Computed values

1. CrB-type scandium monosilicide, non-spin-polarized: DFT (PBE) volume per atom 18.1 Å3/atom
2. rhombohedral lanthanum aluminum molybdenum oxide La$_2$AlMoO$_6$ (R-3): r2SCAN meta-GGA volume per atom 12.1 Å3/atom
3. rhombohedral potassium samarium telluride KSmTe$_2$ (R-3m): DFT (PBE) volume per atom 37.3 Å3/atom
4. tetragonal Cs$_3$VO$_4$ (caesium orthovanadate) (I-42m): DFT (PBE) volume per atom 25.1 Å3/atom
5. LiCu3O4 (C2/m): r²SCAN+rVV10 volume per atom 9.5 Å3/atom
6. rhombohedral Ba$_2$MnSbO$_6$ (R-3m): r²SCAN+U volume per atom 14.6 Å3/atom
7. hexagonal potassium ruthenium oxide KRuO$_3$ (P6$_3$/mmc): r2SCAN meta-GGA volume per atom 12.6 Å3/atom
8. orthorhombic yttrium scandium selenide YScSe$_3$ (Fddd): r²SCAN+rVV10 volume per atom 26.4 Å3/atom
9. cubic radium calcium molybdenum oxide Ra$_2$CaMoO$_6$ (Fm-3m): DFT (PBEsol) volume per atom 15.0 Å3/atom
10. orthorhombic barium iron oxide Ba$_3$Fe$_2$O$_7$ (Cmcm): r²SCAN+U volume per atom 13.9 Å3/atom
11. fluorite-type scandium(II) hydride (Fm-3m): DFT (PBEsol) volume per atom 8.8 Å3/atom; vs expt.: volume = 9.12 Å³/atom (diffraction)
12. SbTeI (Pnma): optB86b-vdW volume per atom 36.4 Å3/atom; vs expt.: SbTeI (C2/m): volume = 34.63 Å³/atom (diffraction)
13. monoclinic rubidium hafnium sulfide Rb$_2$HfS$_3$ (C2/m): DFT (PBE) volume per atom 35.2 Å3/atom
14. monoclinic Ac-Au compound AcAu$_2$ (C2/m), non-spin-polarized: r2SCAN meta-GGA volume per atom 27.0 Å3/atom
15. rhombohedral lead manganese oxide PbMn$_3$O$_6$ (R3): r2SCAN meta-GGA volume per atom 11.4 Å3/atom
16. tetragonal Ba$_2$O(O$_2$) (P4/mmm): r2SCAN meta-GGA volume per atom 19.2 Å3/atom
17. hexagonal titanium cadmium boride Ti$_3$Cd$_5$B$_4$ (P-6m2): r2SCAN meta-GGA volume per atom 14.3 Å3/atom
18. orthorhombic strontium copper platinum oxide Sr$_2$CuPtO$_5$ (Cmmm): r2SCAN meta-GGA volume per atom 13.1 Å3/atom
19. orthorhombic lithium beryllium phosphide LiBeP (Pnma): HSE06 hybrid DFT volume per atom 12.3 Å3/atom; vs expt.: LiBeP (P4/nmm): volume = 13.15 Å³/atom (diffraction)
20. cubic tantalum osmium antimonide TaOsSb (F-43m): rev-vdW-DF2 volume per atom 19.9 Å3/atom
21. CaBe3O4 (P-62c): r2SCAN meta-GGA volume per atom 9.7 Å3/atom
22. orthorhombic calcium neptunium boride CaNp$_2$B$_6$ (Cmmm): r2SCAN meta-GGA volume per atom 11.9 Å3/atom
23. monoclinic RbSrF$_3$ (rubidium strontium fluoride) (P2$_1$/m): r2SCAN meta-GGA volume per atom 22.1 Å3/atom
24. orthorhombic holmium yttrium scandium oxide HoYSc$_2$O$_6$ (Amm2): optB86b-vdW volume per atom 11.8 Å3/atom